| crystal | space group | case | method | remark | result | lab value |
|---|---|---|---|---|---|---|
| NiRu2W | P4/mmm | - | r2SCAN+rVV10 | - | formation energy -0.03 eV/atom | - |
| erbium disilicide | P6/mmm | - | PBEsol+U | not the ground state; doubtful: the run may have ended in a false, metastable or unconverged electronic or spin state | volume 18.6 Å³/atom | - |
| Al2Ru4NbTi | Pmm2 | - | GGA-PBEsol | - | bulk modulus 211 GPa | - |
| half-Heusler SnIrTa | - | - | evGW0@r2SCAN | - | computed band gap 1.32 eV | optical gap 2.4 eV (diffuse reflectance) |
| GaCdAsSe | R3m | - | r²SCAN | - | formation energy -0.56 eV/atom | - |
| Ta3S2 | I4/mmm | - | r2SCAN+D3(BJ)-ATM | - | density of states within about 0.2 eV of the Fermi level 0.427 states/eV per atom | - |
| Cr7Ge | Pm-3 | -0.5% biaxial strain in the (001) plane | HISS | - | density of states within about 0.2 eV of the Fermi level 0.451 states/eV per atom; energy relative to the unstrained cell 1.176 meV/atom; mean in-plane stress, positive in tension -3.430 GPa | - |
| Ga2SSe2 | Imm2 | +2% biaxial strain in the (001) plane | LDA | - | volume 23.1 Å³/atom | - |
| PtTe | R3m | - | r²SCAN | - | lowest optical phonon at the zone centre (negative if imaginary) 76.85 cm⁻¹ | - |
| IrPt5Ge2Si | Amm2 | - | r²SCAN | - | electron-phonon coupling constant λ 0.358; electrons' mean free path at 300 K 7.558 nm | - |
| In2SrI4 | C2/m | - | rVV10 | - | bulk modulus 13 GPa | - |
| HgPb3S3Te | Pmm2 | - | optB86b-vdW | doubtful: it includes the strain energy of another functional's geometry | formation energy -0.43 eV/atom | - |
| Be6S5O | P31m | +0.8% biaxial strain in the (0001) plane | DD-r2SCANH | - | computed band gap 5.23 eV | - |
| MgCs2C2O6 | R-3m | - | GGA-PBEsol | - | elastic Debye temperature 267.5 K | - |
| Ag2MgGeSe4 | I-4 | - | LDA | - | volume 24.7 Å³/atom | - |
| CoIrMnGe | F-43m | at 9 GPa | PET-OMat-S (machine-learned potential) | - | lowest optical phonon at the zone centre (negative if imaginary) 177.7 cm⁻¹ | - |
| CuPb2O2F2 | I4/mmm | - | r²SCAN | - | formation energy -1.60 eV/atom | - |
| CuIrLa2C | P4/mmm | - | HSE | - | volume 21.8 Å³/atom | - |
| NbWSSe3 | P3m1 | +1.6% biaxial strain in the (0001) plane | HSEsol | - | computed band gap 0.00 eV | - |
| Al2InAs3 | Imm2 | -2.4% biaxial strain in the (001) plane | HSE | - | computed band gap 1.87 eV | - |
| silver aluminium selenide | P3m1 | +1.5% uniaxial strain along [1-100] | CHGNet 0.3.0 (machine-learned potential) | doubtful: this method may have relaxed the cell to another structure than the given one; without LO-TO splitting | highest zone-center phonon 306 cm-1 | - |
| Cd3HgZn2Te5Se | Cm | - | HSE | - | formation energy -0.57 eV/atom | - |
| RbKBr2F2 | Cmcm | - | SevenNet-0 (machine-learned potential) | - | volume 27.2 Å³/atom | - |
| Zn2HgMgS4 | R3m | - | GGA-PBEsol | - | bulk modulus 67 GPa | - |
| ordered Mg0.5Zn0.5S | Pmc21 | - | MS0 | - | computed smallest direct gap 3.453 eV | - |
| WNb | Amm2 | - | r²SCAN | doubtful | density of states within about 0.2 eV of the Fermi level 0.660 states/eV per atom | - |
| In2CaSiGe | C2/m | - | r²SCAN | - | shortest distance from Ca to its first shell of neighbours 3.086 Å; longest distance from Ca to its first shell of neighbours 3.129 Å | - |
| CaPb2SnTe4 | P4/mmm | +1.2% biaxial strain in the (001) plane | r²SCAN | doubtful | mean electronic relative permittivity 19.23; long-wavelength refractive index (mean over directions) 4.386 | - |
| cubic perovskite YAlO3 | Pm-3m | - | TASK | - | hole mass (harmonic mean over directions) 0.775 m_e | - |
| Mg2AgInSe4 | I-42m | -0.75% biaxial strain in the (100) plane | PET-OMat-S (machine-learned potential) | - | energy relative to the unstrained cell 0.399 meV/atom; mean in-plane stress, positive in tension -0.310 GPa | - |
| pyrite-type silicon diarsenide | - | - | GGA-PBEsol | - | volume 18.3 Å³/atom | volume 18.21 Å³/atom (diffraction) |
| Hf3S5Te | P3m1 | - | HSE | - | density of states within about 0.2 eV of the Fermi level 0.146 states/eV per atom | - |